Simulation summary

compound	symmetry	case	method	average volume per atom [Å^3/atom]	lab value
RbAg2Cl3	Immm, No. 71	-	GAM	29.0	-
Au2In2Te3Se	P1	-	r2SCAN-L	31.4	-
AuCuAl2Se4	I-4, No. 82	-	r2SCAN	22.9	-
ordered Rb2Se0.5Te0.5	R-3m, No. 166	-1.2% biaxial strain in the (11-20) plane	HSE06	47.3	-
Zr3Sc3Ru2Rh4	I4/mmm, No. 139	-	HSE06	16.9	-
Hf2VIrO8	Cmm2, No. 35	-	r2SCAN	11.3	-
CMo2	P-3m1, No. 164	-0.75% biaxial strain in the (10-10) plane	PBEsol	12.1	-
InGaAsSb	Pmm2, No. 25	-	CHGNet 0.3.0 (machine-learned potential)	29.7	-
Nb5Ag	P4/mmm, No. 123	-	LDA	17.1	-
antifluorite dimagnesium carbide	-	+2.25% biaxial strain in the (110) plane	r2SCAN+D4	13.7	-
TiGeO4	I-4m2, No. 119	1 + 1 superlattice	PBEsol	11.1	-
Pd4AgAl5	P4/mmm, No. 123	-	PET-OMat-S (machine-learned potential)	15.0	-
Li2SrPbBi2	P-3m1, No. 164	-	PBEsol	27.1	-
WRu2Cu	Fm-3m	-	PET-OMAD-S (machine-learned potential)	13.6	-
ZnHgIn2F10	P-1, No. 2	-	r2SCAN	14.5	-
ZnMn2SnO6	R3, No. 146	-	r2SCAN	10.8	-
ZrFe4Au	F-43m, No. 216	-	HISS	14.9	-
ZrSe2Cl2	C2/m, No. 12	-	r2SCAN+D3(BJ)	24.9	-
CaZnAl	P-62m, No. 189	-	HISS	21.7	-
K2Cd2OSe2	C2/m, No. 12	-1.5% biaxial strain in the (010) plane	r2SCAN	24.8	-
Cd8S2Te5Se	P1, No. 1	-	HISS	31.3	-
silicon phosphide	P-3m1, No. 164	+1% biaxial strain in the (0001) plane	r2SCAN+rVV10	20.9	unstrained SiP (Cmc21): volume = 20.64 Å³/atom (293 K, diffraction)
Au3InBi2	I4/mmm, No. 139	-	LDA	23.6	-
MgNa2SiSe4	I-42m	-	PET-OMAD-S (machine-learned potential)	27.3	-